DFT results

Compound; Symmetry; Functional; Mean atomic volume [Å3/atom]; experiment
ordered Sn0.5Ge0.5; P63mc; DFT (LDA); 27.7; -
Ga1 P1 S1 Zn1; R3m; DFT (PBE); 21.0; -
lithium bismuth chloride LiBiCl4; C2/m; PBE+D3(BJ); 25.6; -
Fe2PtNi intermetallic; C2/m; PET-OMat-S (machine-learned potential); 12.7; -
niobium telluride Nb5Te4; I4/m; DFT (PBEsol); 21.3; volume = 21.63 Å³/atom (diffraction)
F7 Ge1 Tl3; P4/mbm; DFT (r2SCAN); 17.1; -
calcium gold nitride Ca2AuN; Cmcm; WC; 19.1; volume = 19.89 Å³/atom (diffraction)
Hg1 Mg1 S6 Si2; R3; MACE-MPA-0 (machine-learned potential); 19.3; -
ordered Hf0.5Zr0.5Cl4; P2; PBE+D3(BJ); 27.7; -
As1 Cl3 F3 K1 Rb2; Fmm2; DFT (PBEsol); 24.8; -
Hg1 Se1 Te2 Zn2; Imm2; Stillinger-Weber (force field); 28.1; -
Ag2Al5 intermetallic; R-3m; DFT (PBEsol); 16.3; -